- CdInAsS (R3m): HSE06 hybrid DFT theoretical band-gap energy 0.9 eV
- chalcopyrite AgAlS2 (I-42d): evGW0 theoretical band-gap energy 3.6 eV; vs expt.: band gap = 3.13 eV (single crystal, room-temperature gap)
- scheelite-type VSmO$_4$: HSE06 hybrid DFT (remark: 4f levels left out) theoretical band-gap energy 4.5 eV
- PtMnSb$_6$ (C2/m, no. 12): r2SCAN meta-GGA theoretical band-gap energy 0.0 eV
- wurtzite ZnO: DD-RSH-CAM with spin-orbit coupling theoretical band-gap energy 3.9 eV; vs expt.: band gap = 3.37 eV (wurtzite)
- Ti$_2$Ho$_2$O$_7$ pyrochlore: PBE0 (remark: 4f levels left out) theoretical band-gap energy 5.3 eV
- PrMnO4 (P21/c): HSE06 hybrid DFT (remark: 4f levels left out) theoretical band-gap energy 3.0 eV
- Zr$_7$HfRa$_8$O$_{24}$ (I4/mmm, no. 139): HSE06 hybrid DFT theoretical band-gap energy 4.7 eV
- SnK$_2$O$_3$ (Pnma, no. 62): HSE06 hybrid DFT theoretical band-gap energy 3.9 eV
- Pd$_2$Ca$_5$ (C2/c, no. 15): r2SCAN meta-GGA theoretical band-gap energy 0.0 eV
- cubic ZrBaO$_3$: r²SCAN0 theoretical band-gap energy 5.9 eV; vs expt.: band gap = 5.1 eV (powder, UV-vis diffuse reflectance)
- GaCu$_2$BSe$_4$ (I-4, no. 82): DD-RSH-CAM with spin-orbit coupling theoretical band-gap energy 2.5 eV
- alpha-Ti$_4$Bi$_2$O$_{11}$: an optimally tuned hybrid with spin-orbit coupling theoretical band-gap energy 3.8 eV; vs expt.: optical gap = 3.24 eV (monoclinic, powder, UV-Vis diffuse reflectance)
- Y5Cu2Bi (I4/mcm): r2SCAN meta-GGA theoretical band-gap energy 0.0 eV
- Rb$_2$SiAs$_2$ (Ibam, no. 72): HSE06 hybrid DFT theoretical band-gap energy 1.7 eV
- SrHf5N7 (Cmcm): r2SCAN meta-GGA theoretical band-gap energy 0.0 eV
- Rb4Au6Se3S2 (P-62c): r²SCAN+rVV10 theoretical band-gap energy 1.8 eV
- NaCl-type CdSe: B3LYP theoretical band-gap energy 0.5 eV; vs expt.: CdSe (phase not stated): band gap = 1.82 eV (13 K, direct)
- Zn$_2$Na$_2$S$_3$ (P2$_1$/c, no. 14): HSE06 hybrid DFT theoretical band-gap energy 3.3 eV; vs expt.: Zn2Na2S3 (C2/c): band gap = 3.6 eV (powder, diffuse reflectance)
- GaCa$_2$GeN (P2$_1$/m, no. 11): r2SCAN meta-GGA theoretical band-gap energy 0.1 eV
- BaSrZrSnO6 (P4/nmm): HSE06 hybrid DFT theoretical band-gap energy 4.2 eV
- BeCd$_3$Mg$_8$S$_{12}$ (P1, no. 1): r²SCANh theoretical band-gap energy 3.9 eV
- double perovskite WCa$_3$O$_6$: HSE06 hybrid DFT theoretical band-gap energy 4.8 eV; vs expt.: band gap = 3.6 eV (powder, diffuse reflectance)
- Sr$_3$YMg$_8$P$_8$O$_{32}$ (P3, no. 143): PBE0 theoretical band-gap energy 1.6 eV